Crystal  Space group  Case  measured  Functional  Remark  Result
Ge4Mo2Si4TaW  Imm2  -  -  r²SCAN+SOC  -  DOS within ~0.4 eV of E_F 0.257 states/eV per atom
AgBa2Bi2LiS2Se4  Amm2  -  -  DFT-r2SCAN  -  volume 26.7 Å^3/atom
Ir2Cu3 intermetallic  R-3m  -  -  DFT-PBEsol  -  bulk modulus B 237 GPa
rubidium mercury tin telluride (Rb2HgSnTe4)  I-42m  Sr incorporated on the Rb sublattice, on 1 of 8 sublattice sites  -  BLYP  doubtful: it includes the strain energy of another functional's geometry  substitution energy E_sub -0.69 eV
InGa5P6  Pmm2  neutral In-on-Ga antisite (site 2 of 3), 24-atom cell, from the pure elements  -  DFT-r2SCAN  -  formation enthalpy 0.47 eV
Nb2O5  P21/m  -  Nb2O5 (C2/c): volume 11.91 Å³/atom (diffraction)  PET-OMAD-S+D3(BJ) (machine-learned potential)  doubtful: it relaxed to a cell whose proportions differ from the given one's by over 8%  volume 11.7 Å^3/atom
yttrium copper sulfide (YCuS2)  P212121  (001) facet, 6.2 Å thin film  -  DFT (LDA)  -  E_vac − E_VBM 5.70 eV
magnesium beryllium selenide (MgBe2Se3)  Cc  (010) facet, 5.8 Å thin film  -  DFT-r2SCAN  -  E_vac − E_VBM 5.91 eV
barium strontium chloride (BaSrCl4)  R-3m  (11-20) facet, 5.0 Å thin film  -  DFT-PBEsol  -  surface energy γ 0.23 J/m2
Ir2CuAl4 intermetallic  R-3m  (10-11) facet, 10.8 Å thin film  -  HLE17  -  WF 4.86 eV
Sc5Se4Si  -  thin (100)-oriented layer, slab thickness ca. 9 Å, Miller indices {310} in the underlying cubic lattice, Te substitution at the outermost Se positions  -  SG4  -  WF 3.36 eV
half-Heusler AsCdNa  -  -  -  PET-OMAD-S (machine-learned potential)  -  formation energy from the elements -0.32 eV/atom